hcp Al (P63/mmc), (10-10) surface, 7.4 Å film | revPBE+D3(BJ) | workfunction 4.0 eV; vs experimental value: Al (phase not stated): work function = 4.28 eV (polycrystal or average over low-index faces)
Ga (Cmce, orthorhombic), (010)-oriented surface, film 15.5 angstroms in thickness | DFT (LDA) | workfunction 4.6 eV; vs experimental value: Ga (orthorhombic, Cmce): work function = 4.2 eV
RhPt (P4/mmm, tetragonal), (101)-oriented surface, film 6.8 angstroms in thickness | DFT-PBE | workfunction 5.4 eV
Nb2Se3 (P21/m, monoclinic), (010)-oriented surface, film 6.9 angstroms in thickness | DFT-PBE | workfunction 4.8 eV
ordered MnS0.5Te0.5 (R3m, rhombohedral), (11-20)-oriented surface, film 6.3 angstroms in thickness | DFT-PBE | workfunction 4.9 eV
B2 HfRu (Pm-3m), (110) surface, 13.6 Å film | DFT-r2SCAN | workfunction 4.3 eV
CdCuS2 (P3m1), (11-20) surface, 3.8 Å film | DFT-PBEsol | workfunction 5.8 eV
1T-TiTe2 (P-3m1), sheet, 2 layers | DFT (LDA) | workfunction 5.0 eV; vs experimental value: TiTe2 (1T-CdI2 type, P-3m1): work function = 5.5 eV ((001) face, very-low-energy electron diffraction)
ε-FeSi, (001)-oriented surface, film 6.7 angstroms in thickness | SCAN (remark: doubtful) | workfunction 4.6 eV
Ta2NbCN2 (Amm2, orthorhombic), (010)-oriented surface, film 4.6 angstroms in thickness | BLYP | workfunction 3.7 eV
ordered Ta0.5Nb0.5C (P-3m1, trigonal), (10-10)-oriented surface, film 10.8 angstroms in thickness | DFT-PBEsol | workfunction 4.6 eV
fcc Ru, (111)-oriented surface, film 6.5 angstroms in thickness | RPBE | workfunction 4.9 eV; vs experimental value: Ru (hexagonal close packed, P63/mmc): work function = 4.71 eV
BiSbTe3 (R3m, rhombohedral), two-dimensional (2D) nanosheet, number of layers: 2 | LDA+SOC | workfunction 5.1 eV
Ni3Al4 (C2/m, monoclinic), (001)-oriented surface, film 13.7 angstroms in thickness | DFT-PBE | workfunction 4.4 eV
fct CoPt, (110)-oriented surface, film 7.6 angstroms in thickness | rVV10 | workfunction 5.3 eV
TaAl, (110)-oriented slab, roughly 12 Å in thickness, a {100} face of the cubic parent, outermost aluminum substituted with indium | DFT-PBEsol | workfunction 4.1 eV
Ag, (111)-oriented surface, film 11.7 angstroms in thickness | r²SCAN+SOC | workfunction 4.5 eV; vs experimental value: work function = 4.56 eV ((111) face)
K (Im-3m, cubic), (111)-oriented surface, film 16.6 angstroms in thickness | RPBE | workfunction 2.1 eV; vs experimental value: K (Im-3m): work function = 2.2 eV (photoelectric)
beta-Sn, (100)-oriented surface, film 11.9 angstroms in thickness | DFT-PBE | workfunction 4.0 eV; vs experimental value: work function = 4.4 eV ((100) face)
CoPtGeSi (Pmc21, orthorhombic), (010)-oriented surface, film 6.0 angstroms in thickness | optB88-vdW | workfunction 4.6 eV
FeSb2 (Pnnm, orthorhombic), (001)-oriented surface, film 7.8 angstroms in thickness | DFT (LDA) (remark: doubtful) | workfunction 4.6 eV
ordered Ge0.5SiSn0.5C (P3m1, trigonal), (11-20)-oriented surface, film 7.0 angstroms in thickness | DFT-PBE | workfunction 4.7 eV
WRuO4 (Cmmm, orthorhombic), (100)-oriented surface, film 13.5 angstroms in thickness | DFT-PBE | workfunction 5.6 eV
ReTe2 (Pa-3, cubic), (110)-oriented surface, film 4.6 angstroms in thickness | DFT-PBEsol | workfunction 4.4 eV
CdNiSe2 (R3m, rhombohedral), (11-20)-oriented surface, film 6.1 angstroms in thickness | DFT-PBE | workfunction 5.0 eV
WGeSi (P4/mmm), (110) surface, 6.9 Å film | DFT-PBE | workfunction 4.3 eV
ZrSnSe4 (P2/m, monoclinic), two-dimensional (2D) nanosheet, number of layers: 2 | DFT (LDA) | workfunction 6.0 eV
ScCd3 (P63/mmc, hexagonal), (0001)-oriented surface, film 7.2 angstroms in thickness | rev-vdW-DF2 | workfunction 4.2 eV
Li2AgCd, (100)-oriented slab, roughly 11 Å in thickness, a {110} face of the cubic parent, outermost silver substituted with magnesium | DFT-PBEsol | workfunction 3.7 eV
MoB4 (Immm, orthorhombic), (110)-oriented surface, film 10.1 angstroms in thickness | DFT-PBEsol | workfunction 5.1 eV
PdNiSi2 (Pmc21), (010) surface, 17.8 Å film | DFT-r2SCAN | workfunction 4.3 eV
TaNbW2Si8 (Cmm2), (010) surface, 8.0 Å film | DFT-PBEsol | workfunction 4.3 eV